First-principles data

When As2 Si1 Zn1 (#112) is calculated with an optimally tuned hybrid with spin-orbit coupling, the calculated bandgap energy is 0.91 eV. In experiments on As2 Si1 Zn1 (I-42d), the band gap is 1.7 eV.

We ran HSE06 hybrid DFT on La6 Pd7 Se3 (#123) and found that its calculated bandgap energy is 0.00 eV.

We ran r2SCANh on Mg5 Na1 Nb5 O21 S1 (#1) and found that its calculated bandgap energy is 5.09 eV.

When ordered Cd0.05Zn0.95SnN2 (#81) is calculated with HSE06 hybrid DFT, the calculated bandgap energy is 1.22 eV.

We ran r2SCAN meta-GGA on Ge3 Pr3 Sm2 (#83) (remark: 4f levels left out) and found that its calculated bandgap energy is 0.00 eV.

We ran HSE06 hybrid DFT on Sr2CaONH (Pnma) and found that its calculated bandgap energy is 3.12 eV.

When Ba1 C4 V4 (#65) is calculated with r2SCAN meta-GGA, the calculated bandgap energy is 0.00 eV.

When F8 In1 Nb1 (#2) is calculated with G0W0 with spin-orbit coupling, the calculated bandgap energy is 9.22 eV.

We ran HSE06 hybrid DFT on I1 O5 V1 (#7) and found that its calculated bandgap energy is 3.46 eV.

We ran DD-r2SCANH with spin-orbit coupling on Ag4 Ga4 Mg7 Pb1 Se16 (#81) and found that its calculated bandgap energy is 1.81 eV.

When ordered Sr0.5Ca0.5S (#166) is calculated with HSE06 hybrid DFT, the calculated bandgap energy is 3.38 eV.

We ran G0W0 with spin-orbit coupling on Ga1 In2 N3 (#33) and found that its calculated bandgap energy is 1.27 eV.

We ran DD-RSH-CAM with spin-orbit coupling on Al4 As4 Mg1 Te1 (#29) and found that its calculated bandgap energy is 2.39 eV.

We ran HSE06 hybrid DFT on MgCdSi2P4 (I-4) and found that its calculated bandgap energy is 2.11 eV.

When La4 Ni1 S3 (#13) is calculated with r2SCAN meta-GGA, the calculated bandgap energy is 0.00 eV.

When LiMgZn2GaO5 (C2) is calculated with r2SCAN meta-GGA, the calculated bandgap energy is 2.65 eV.